Computed values

PBEsol gives La2AsBi (Imma) a cell volume per atom of 32 Å³ per atom.

PET-OMat-S (machine-learned potential) gives PdCu2Li2 (R-3m, No. 166) a cell volume per atom of 13 Å³ per atom.

PBEsol gives Lu2C (R-3m, No. 166) a cell volume per atom of 20 Å³ per atom.

MACE-MPA-0 (machine-learned potential) gives PbSi3 (P-4m2, No. 115) a cell volume per atom of 25 Å³ per atom.

PBEsol predicts that LiGaMn2O6 (R3, No. 146) (spin-paired calculation) has a cell volume per atom of 9 Å³ per atom.

r²SCAN predicts that PtNi3SiGe (P-6m2, No. 187) has a cell volume per atom of 12 Å³ per atom.

PBEsol predicts that La2PdPtAl2N2 (P21/m) has a cell volume per atom of 17 Å³ per atom.

r²SCAN gives Na2Li2TiS2O2 (C2/m) (at 4 GPa) a cell volume per atom of 13 Å³ per atom.

r²SCAN gives Sc3Pd2Ag (P4/mmm, No. 123) a cell volume per atom of 19 Å³ per atom.

PET-OMat-S (machine-learned potential) gives Ga6AlN2As5 (Cm, No. 8) a cell volume per atom of 20 Å³ per atom.

PBEsol gives AgCu7 (P-6m2, No. 187) a cell volume per atom of 13 Å³ per atom.

r²SCAN gives Cs3TaSe4 (I-42m, No. 121) (under 1.5 GPa) a cell volume per atom of 47 Å³ per atom.

r²SCAN gives La4PTe3 (Cmmm, No. 65) a cell volume per atom of 33 Å³ per atom.

r²SCAN predicts that PdCu2Te6 (P-31m, No. 162) (ε_biax = +1% in the (0001) plane) has a cell volume per atom of 24 Å³ per atom.

GFN1-xTB (tight binding) gives 1T-niobium diselenide (-1.2% strain applied along the [1-100] axis) a cell volume per atom of 17 Å³ per atom. In the lab, unstrained NbSe2 (P-6m2) shows a volume of 21.56 Å³/atom (diffraction).

vdW-DF-cx predicts that cesium silver indium chloride double perovskite (Fm-3m, No. 225) has a cell volume per atom of 29 Å³ per atom. When it is measured, the volume is 28.68 Å³/atom (213 K, diffraction).